First-principles data

Compound & Space group & System & Theory & Formation energy [eV atom⁻¹] & experiment \\
\hline
C15 Co$_{2}$Sc & - & no spin & DFT (r2SCAN) & -0.13 & Co2Sc (Fd-3m): formation enthalpy = -97.5 kJ/mol (give or take 0.022, by direct synthesis calorimetry) \\
Zn$_{2}$Co$_{2}$Ca & I4/mmm & - & DFT (r2SCAN) & 0.11 & - \\
cubic FeVSb & - & - & DFT (PBE) & -0.21 & - \\
PdCrP & Pnma & - & DFT (r2SCAN) & -0.50 & - \\